We ran SevenNet-0 (machine-learned potential) on ordered W0.75Mo0.25Fe2 in P3m1 (+1% biaxial strain parallel to (10-10)) and found that its average volume per atom is 12.3 Å3/atom.
When a 2D sheet of TaVNb2S8 (+2.4% in-plane biaxial strain) is calculated with GGA-PBE, the net spin moment is 0.17 μ_B/atom.
We ran GGA-PBE on CaCu5-type YCo5 (+0.75% biaxial strain parallel to (0001)) and found that its net spin moment is 1.17 μ_B/atom. When unstrained YCo5 (CaCu5 type hexagonal, P6/mmm) is measured, the saturation moment per atom is 1.402 μB (single crystal, 4 K, SQUID magnetometry).
When TiCrC2 in R-3m is calculated with MACE-MPA-0 (machine-learned potential) (remark: without LO-TO splitting), the top zone-centre optical mode is 614 1/cm.
When MgTiO3 (magnesium metatitanate) in R-3 (in the unit cell of MgSiO3) is calculated with GGA-PBEsol, the bulk modulus B0 is 313 GPa. As measured, MgTiO3 (R-3) has a bulk modulus of 161 GPa (single crystal, high-pressure single-crystal X-ray diffraction).
We ran GGA-PBE on W2MoGeSi5 in Cm (-0.75% biaxial strain parallel to (001)) and found that its unit-cell parameter a is 12.06 Å, its lattice constant b is 4.557 Å, its unit cell dimension c is 4.598 Å, its crystal density is 9.054 g/cc, its average nearest-neighbour interatomic distance is 2.604 Å and its shortest Si nearest-neighbour distance is 2.584 Å.
We ran GLLB-SC on hexagonal GST-147 (+1% [0001] uniaxial strain) and found that its computed minimum vertical band gap is 0.394 eV.
We ran GFN1-xTB (tight binding) on In3Al2NP4 in R3m and found that its bulk modulus B0 is 69 GPa.
When hexagonal diamond silicon is calculated with r²SCAN, the minimum optical phonon frequency ω_min at the Γ point (imaginary modes negative) is 111.0 1/cm.
When cubic LaTiO3 in Pm-3m (at 4 GPa) is calculated with GGA-PBEsol, the density of states N(E) averaged over approximately EF ± 0.2 eV is 0.378 states/eV per atom.
We ran PET-OMat-S (machine-learned potential) on cubic perovskite rubidium lead triiodide and found that its average volume per atom is 51.8 Å3/atom.
When Pb4SnS3Se2 in I4mm (+1% uniaxial strain along [100]) is calculated with r²SCAN, the strain energy is 0.507 meV atom⁻¹ and the uniaxial stress σ (positive in tension) is 0.617 GPa.
We ran GGA-PBE on MoPdGe in P-62m (-3% biaxial strain parallel to (10-10)) and found that its average volume per atom is 15.1 Å3/atom.
When Ge3C in P3m1 (+0.8% biaxial strain parallel to (0001)) is calculated with GGA-PBE, the perpendicular strain ε⊥ along the (0001) normal is -0.290 %.
We ran optB88-vdW on Co3RuSi4 in R3 and found that its computed energy band gap is 0.00 eV.
We ran r²SCAN on In6AlBN2P6 in Imm2 (+1.5% [010] uniaxial strain) and found that its computed energy band gap is 0.00 eV.
When SnTaS2Se2 in P3m1 is calculated with optB88-vdW, the ΔHf is -0.53 eV atom⁻¹.
We ran PET-OMat-S+D3(BJ) (machine-learned potential) on alpha-PbO in P4/nmm (-1% biaxial strain in the (001) plane) (remark: without LO-TO splitting) and found that its top zone-centre optical mode is 414 1/cm.
When SnCdO2 in P4mm is calculated with PET-OMAD-S+D3(BJ) (machine-learned potential), the average volume per atom is 15.4 Å3/atom.
When Sn2GeSi5 in Cm is calculated with MACE-MPA-0 (machine-learned potential), the average volume per atom is 24.1 Å3/atom.
When InB3N3P in Pmm2 is calculated with HSE06@PBE, the computed minimum vertical band gap is 1.506 eV.
When ordered MoSe1.5Te0.5 in P-3m1 (24% unlike-species pairs, P-3m1 ordering) is calculated with LDA (remark: doubtful: it includes the strain energy of another functional's geometry), the ΔHf is -0.59 eV atom⁻¹.
We ran PET-MAD-S 1.6 (machine-learned potential) on ordered In0.25Ga0.25Al0.5P in Pm and found that its average volume per atom is 21.7 Å3/atom.
When YSc in P-6m2 (-2.4% biaxial strain parallel to (0001)) is calculated with GGA-PBEsol, the unit-cell parameter a is 3.363 Å, the unit cell dimension c is 5.402 Å, the crystal density is 4.200 g/cc, the average nearest-neighbour interatomic distance is 3.327 Å, the shortest Y nearest-neighbour distance is 3.327 Å and the distance from Y to its farthest first-shell neighbor is 3.363 Å.
We ran GGA-PBE on VMo2IrO8 in Imm2 (pressurized to 10 GPa) and found that its density of states N(E) averaged over approximately EF ± 0.4 eV is 0.338 states/eV per atom.
We ran GGA-PBE on alpha-quartz SiO2 in P3121 (-1% biaxial strain in the (0001) plane) and found that its unit-cell parameter a is 4.979 Å, its unit cell dimension c is 5.528 Å, its crystal density is 2.522 g/cc, its average nearest-neighbour interatomic distance is 1.625 Å, its shortest O nearest-neighbour distance is 1.625 Å and its distance from O to its farthest first-shell neighbor is 1.628 Å. In the lab, unstrained SiO2 (P3221) shows a = 4.916, c = 5.408 Å (298 K, diffraction). In the lab, unstrained SiO2 (α-quartz, P3221) shows a density of 2.648 g/cm³ (calculated from cell).
We ran GGA-PBE on Pb2SnTiO6 in P4mm and found that its average volume per atom is 13.8 Å3/atom.
When HfGeSi2O8 in P3m1 is calculated with GGA-PBE, the orientationally averaged effective hole mass (harmonic average) is 1.783 m₀.
When InBAsSb in R3m is calculated with LDA (remark: doubtful: it includes the strain energy of another functional's geometry), the ΔHf is 0.16 eV atom⁻¹.
When GeO in P4/nmm is calculated with r2SCAN+SOC, the me* is 0.31 m₀.
We ran HSE06@PBE on ordered Sn0.5Ge0.5Se0.5Te0.5 in Pmn21 (under uniaxial strain of +2% in the [001] direction, other dimensions fixed) and found that its computed minimum vertical band gap is 1.007 eV.
We ran GGA-PBE on ordered Au2In0.5Ga0.5 in C2 (in the unit cell of Au4InSn) and found that its computed energy band gap is 0.00 eV.